[PBE+D3(BJ)] BP [P63/mmc]: volume = 15.4 Å³/atom; vs measured: BP (F-43m): volume = 11.68 Å³/atom (diffraction)
[DFT-PBE] MnP₂FeO₆ [R3]: largest spin moment on one atom = 4.328 μB
[DFT-PBE] ZrVS4 [Pc], spins ferromagnetic: net moment = 0.17 μB/atom
[DFT-PBE] CuGaO₂ (copper(I) gallium oxide) [P3m1] (remark: doubtful: the average over energy may be far from the value at the Fermi level itself, and can even change the other way): density of states within about 0.2 eV of the Fermi level = 0.414 states/eV per atom
[MACE-MPA-0 (machine-learned potential)] ordered Ge₀.₇₅Si₀.₂₅ [P3m1]: energy of formation = 0.01 eV/atom
[DFT-PBEsol] Fe₄PtNi₃ [P4/mmm]: volume = 11.5 Å³/atom
[DFT-PBEsol] VGeSi [Fdd2]: energy of formation = -0.36 eV/atom
[DFT-PBE] NbSi₄C₅ [I4̄m2]: lattice constant a = 3.137 Å, lattice constant c = 22.88 Å, density = 3.912 g/cm³, mean distance to the nearest neighbour = 1.923 Å, shortest distance from Nb to its first shell of neighbours = 2.085 Å, longest distance from Nb to its first shell of neighbours = 2.085 Å
[DFT-PBE] ordered Zr₀.₅Ti₀.₅O₂ [Cmmm], biaxially strained by -1.6% in the (100) plane: lowest optical phonon at the zone centre (negative if imaginary) = -123.8 cm⁻¹, mean electronic relative permittivity = 6.406, long-wavelength refractive index (mean over directions) = 2.531; vs measured: Zr0.5Ti0.5O2 (Pbcn): refractive index = 2.2 (film, at 500 nm)
[optB88-vdW] Al₂NAs [P3m1], pressure: 2 GPa: density of states within about 0.4 eV of the Fermi level = 0.235 states/eV per atom
[DFT-PBE] Ta₃SbS₁₀ [P4mm]: density of states within about 0.4 eV of the Fermi level = 0.291 states/eV per atom
[DFT (LDA)] TiNbWN₃ [P3m1]: density of states within about 0.2 eV of the Fermi level = 0.421 states/eV per atom
[PET-MAD-S 1.6 (machine-learned potential)] GaB₄N₃As₂ [R3m]: volume = 10.2 Å³/atom
[DFT-PBE] ZnMn₂S₄ [Fd3̄m]: density of states within about 0.4 eV of the Fermi level = 0.567 states/eV per atom, spin polarisation near the Fermi level = -72.52 %, largest spin moment on one atom = 2.001 μB
[rev-vdW-DF2] Ge₂Y₂Te₅ [P3̄m1]: energy of formation = -0.79 eV/atom
[DFT-PBE] ZrMnGa₂ [Cmmm]: density of states within about 0.2 eV of the Fermi level = 0.596 states/eV per atom, spin polarisation near the Fermi level = 2.92 %, largest spin moment on one atom = 2.716 μB